Calculated properties

Task: estimate the Stillinger-Weber (force field) result for Hg2SeTe in P3m1, #156.
Answer: volume 30.8 Å³ per atom

Q: What does r²SCAN+D3(BJ) give for trigonal Te in P3121?
A: The volume is 34.1 Å³ per atom.
Experiment gives it a volume of 33.99 Å³/atom (diffraction).

Q: What does MACE-MPA-0 (machine-learned potential) give for InGaAsSb in P2221, #17?
A: The volume is 29.8 Å³ per atom.

Q: What does MACE-MPA-0 (machine-learned potential) give for MgSn2ZnO4 in Pmmm?
A: The volume is 13.7 Å³ per atom.

Q: What does PET-OMat-S (machine-learned potential) give for lutetium nickel borocarbide (LuNi2B2C) in I4/mmm, #139 (+0.5% (110) biaxial strain)?
A: The volume is 10.6 Å³ per atom.

Task: estimate the optB88-vdW result for metallic silver (Ag) (under an applied pressure of 4 GPa).
Answer: volume 17.5 Å³ per atom
In the lab, Ag (Fm-3m) at ambient pressure shows a volume of 17.06 Å³/atom (diffraction).

Task: estimate the PET-OMat-S+D3(BJ) (machine-learned potential) result for Sc2Sb2S3Se3 in R3m, #160 (under an applied pressure of 1 GPa).
Answer: volume 23.0 Å³ per atom

Q: What does SevenNet-l3i5 (machine-learned potential) give for chalcopyrite magnesium silicon nitride (under an applied pressure of 5 GPa)?
A: The volume is 10.5 Å³ per atom.

Task: estimate the MACE-MPA-0 (machine-learned potential) result for the cadmium mercury telluride CdHgTe2 in P4/mmm, #123.
Answer: volume 29.4 Å³ per atom

Q: What does PET-OMat-S (machine-learned potential) give for Ge3Si2C3 in P3m1?
A: The volume is 14.8 Å³ per atom.

Q: What does PBE+D3(BJ) give for Ga2TeSe in P-3m1, #164 (+2% (0001) biaxial strain)?
A: The volume is 28.0 Å³ per atom.

Task: estimate the DFT-PBE result for orthorhombic ZnSiN2 in Pna21 (-1% biaxial strain in the (010) plane).
Answer: volume 10.4 Å³ per atom

Q: What does MACE-MPA-0 (machine-learned potential) give for the lead tin titanium oxide Pb2SnTiO6 in Pm, #6?
A: The volume is 13.7 Å³ per atom.

Task: estimate the PBE+D3(BJ) result for GeSn3S5Se3 in Pm, #6 (+1.6% (001) biaxial strain).
Answer: volume 23.1 Å³ per atom

Task: estimate the DFT (LDA) result for Al4PAs2Sb in R3m, #160.
Answer: volume 23.1 Å³ per atom

Q: What does PET-MAD-S 1.6 (machine-learned potential) give for SnGe4Si7 in Cm, #8 (+1.5% uniaxial deformation along [010])?
A: The volume is 22.2 Å³ per atom.

Task: estimate the PBE+D3(BJ) result for the tantalum niobium vanadium oxide TaNb2VO10 in Pm, #6 (+1.5% uniaxial deformation along [100]).
Answer: volume 12.4 Å³ per atom

Task: estimate the MACE-MPA-0 (machine-learned potential) result for BaNi2GeSi in I4mm, #107.
Answer: volume 20.4 Å³ per atom

Task: estimate the DFT-PBE result for lead zirconate titanate 50/50 (Pb2ZrTiO6) in Pmm2, #25 (-1.5% (001) biaxial strain).
Answer: volume 14.6 Å³ per atom

Q: What does DFT-PBEsol give for TiMoCN in R3m, #160?
A: The volume is 9.8 Å³ per atom.

Q: What does DFT-PBEsol give for the indium hafnium oxide In2Hf2O7 in C2/m, #12?
A: The volume is 14.9 Å³ per atom.

Task: estimate the DFT (r2SCAN) result for KHgCO3F in P-6m2, #187.
Answer: volume 14.8 Å³ per atom

Task: estimate the MACE-MPA-0+D3(BJ) (machine-learned potential) result for Y3Si6N11 in P4bm, #100 (-1.5% (001) biaxial strain).
Answer: volume 11.5 Å³ per atom

Q: What does DFT-PBE give for the yttrium scandium indium nitride YScIn2N4 in Pmm2, #25?
A: The volume is 13.1 Å³ per atom.